Simulation summary

In experiments on unstrained PdSe2 (Pbca), the volume is 21.20 Å³/atom (diffraction). pyrite-type PdSe$_2$ (-1.5% (110) biaxial strain) was studied in PET-OMAD-S (machine-learned potential), where its volume equals 19.2 Å³ per atom.
MgGeO2 (Pm) was studied in rev-vdW-DF2, where its volume equals 14.6 Å³ per atom.
LiLaMnO$_4$ (#129) was studied in PBE+U, where its volume equals 12.0 Å³ per atom.
Si$_3$Sn (#115) was studied in DFT-LDA, where its volume equals 22.8 Å³ per atom.
TiTaNbN$_3$ (#44) (+3.6% (010) biaxial strain) was studied in DFT (PBEsol), where its volume equals 10.7 Å³ per atom.
Within PBE+U, LiTbMn$_6$O$_8$ (#146) is found to have a volume of 12.3 Å³ per atom.
HfGeSi$_2$O$_8$ (#119) was studied in DFT (PBE), where its volume equals 10.4 Å³ per atom.
Li$_2$Cr$_3$TeO$_8$ (#166) (+0.75% (10$\bar{1}$0) biaxial strain) was studied in PET-OMat-S (machine-learned potential), where its volume equals 11.5 Å³ per atom.
Within DFT (PBE), Cr$_3$Fe$_3$Sn$_2$ (#187) (-2% strain applied along the [0001] axis) is found to have a volume of 14.1 Å³ per atom.
Experimentally, unstrained Li2SrNb2O7 (Cmcm) has a volume of 11.74 Å³/atom (diffraction). Within DFT (PBE), Li2SrNb2O7 (Cmcm) (+0.75% biaxial strain in the (001) plane) is found to have a volume of 12.2 Å³ per atom.
Within MACE-MPA-0 (machine-learned potential), YCuOS (#25) (under 5 GPa) is found to have a volume of 16.3 Å³ per atom.
In$_2$GaPAs$_2$ (#156) (+1% strain applied along the [0001] axis) was studied in SevenNet-l3i5 (machine-learned potential), where its volume equals 26.8 Å³ per atom.
Measurements on unstrained Bi2Te2S (R-3m) find a volume of 32.48 Å³/atom (diffraction). Within PET-OMAD-S+D3(BJ) (machine-learned potential), Bi$_2$Te$_2$S (#166) (+1.2% (0001) biaxial strain) is found to have a volume of 29.1 Å³ per atom.
Within EAM (force field), NiCu$_3$ (#12) (+1.5% (001) biaxial strain) is found to have a volume of 11.8 Å³ per atom.
Ga$_3$P$_2$Sb (#156) (-2% (0001) biaxial strain) was studied in r2SCAN meta-GGA, where its volume equals 22.2 Å³ per atom.
Zr4MgGeC2 (P-6m2) was studied in PET-MAD-S 1.6 (machine-learned potential), where its volume equals 17.8 Å³ per atom.
Within SevenNet-l3i5 (machine-learned potential), Ba$_2$TaSnO$_6$ (#123) (+1.2% (001) biaxial strain) is found to have a volume of 15.0 Å³ per atom.
In experiments on SnO2 (P42/mnm), the volume is 11.91 Å³/atom (diffraction). SnO2 (Pbca) was studied in rigid-ion Morse (force field), where its volume equals 12.4 Å³ per atom.
Within CHGNet 0.3.0 (machine-learned potential), WMo (Cmmm) (+4.5% biaxial strain in the (010) plane) is found to have a volume of 16.5 Å³ per atom.
Sn3Si4Ge7 (R3m) (R3m order with 29% unlike pairs) was studied in GFN1-xTB (tight binding), where its volume equals 25.1 Å³ per atom.
MnNiAg$_2$ (#123) was studied in DFT-LDA, where its volume equals 13.9 Å³ per atom.
CuTaO$_3$ (#167) was studied in DFT (PBEsol), where its volume equals 11.0 Å³ per atom.
Within DFT (PBE), TiNb2N3 (P-3m1) is found to have a volume of 10.4 Å³ per atom.
Within DFT (PBE), SnPb$_2$Ge$_3$ (#119) (+0.75% (001) biaxial strain) is found to have a volume of 32.5 Å³ per atom.